According to B1WC, Cs2LiYI6 (space group Fm-3m) (uniaxial strain ∥ [110]: +1%) has a theoretical minimum direct energy gap of 3.985 eV, an E_strained − E_unstrained of 0.208 meV atom⁻¹ and an axial stress under uniaxial loading (tensile positive) of 0.213 GPa. According to HSE06 hybrid DFT, HgS (space group P3m1) has a theoretical minimum direct energy gap of 0.411 eV and a hole effective mass mh* harmonically averaged over directions of 0.119 mₑ. Experimentally, HgS (P3121) has a band gap of 2.0 eV (red form). At the OFR2 level, ordered MgCu2Si0.5Ge0.5S3Se (space group Cm) (at 20 gigapascals) shows a theoretical minimum direct energy gap of 0.987 eV. According to GW (G0W0 from r2SCAN), coesite (SiO2) (space group C2/c) (+1% biaxial strain in the (100) plane) has a theoretical minimum direct energy gap of 9.073 eV and a median optical transition energy E_med of 17.04 eV. In experiments on unstrained SiO2 (P42/mnm), the optical gap is 8.75 eV (single crystal, 290 K, optical absorption threshold).